At the r2SCAN meta-GGA level, a (100) film of TaWMo (about 13 Å thick, with Nb for the outermost Mo) shows a calculated band-gap energy of 0.00 eV.
At the LMBJ level, triclinic AgZnPS3O in P1, #1 shows a calculated band-gap energy of 3.30 eV.
According to HSE12s, monoclinic B2Al8P2SbAs7 in Pm, #6 has a calculated band-gap energy of 0.17 eV.
According to r2SCAN meta-GGA, NiAgCu2Al6 in Cm has a calculated band-gap energy of 0.00 eV.
According to PBE0, monoclinic Cd4S3Se in Cm, #8 has a calculated band-gap energy of 2.34 eV.
At the HISS level, a (010) surface slab of Ba4Ag2N (ca. 12 Å thick, in the ordered crystal's own setting, outermost Ba sites occupied by Pb) shows a calculated band-gap energy of 0.00 eV.
At the HSE06 hybrid DFT level, the (110) surface of MoPt3 in Pmmm (6.8 Å film) shows a calculated band-gap energy of 0.00 eV.
According to GGA-PBEsol, the (110) surface plane of half-Heusler TiNiSb (8.3 Å slab) has a calculated band-gap energy of 0.00 eV.
According to HISS+SOC, a two-dimensional crystal of rhombohedral HfZr3Se8 in R-3m, #166 (N = 2 layers) has a calculated band-gap energy of 1.16 eV.
In experiments on bulk ScVO4 (I41/amd), the optical gap is 3.49 eV (77 K, lowest band of the luminescence excitation spectrum). According to HSE06 hybrid DFT, the (001) surface plane of scheelite ScVO4 (10.5 Å slab) has a calculated band-gap energy of 4.13 eV.
At the DFT-LDA level, the (110) surface plane of tetragonal LaCoPdP2 in P4/nmm, #129 (6.2 Å slab) shows a calculated band-gap energy of 0.00 eV.
As measured, bulk PbCl2 (orthorhombic, Pnma) has a band gap of 4.88 eV (298 K). According to HSE06 hybrid DFT, the (110) surface plane of cotunnite (PbCl2) (3.6 Å slab) has a calculated band-gap energy of 4.36 eV.
Measurements on bulk MnB (Pnma) find a band gap of 0 eV (a metal, no gap). At the PBEsol+DMFT level, the (001) surface plane of CrB-type MnB (4.4 Å slab) shows a calculated band-gap energy of 0.00 eV.
According to HSE06 hybrid DFT, AgGaSe2O8 in C2/m has a calculated band-gap energy of 3.26 eV.
At the HSE06 hybrid DFT level, hexagonal Zr12AlIn5N6 in P-62m, #189 shows a calculated band-gap energy of 0.00 eV.
At the HSE06 hybrid DFT level, tetragonal Co4Ni in I4/m, #87 (remark: doubtful: the cell isn't fully relaxed) shows a calculated band-gap energy of 0.00 eV.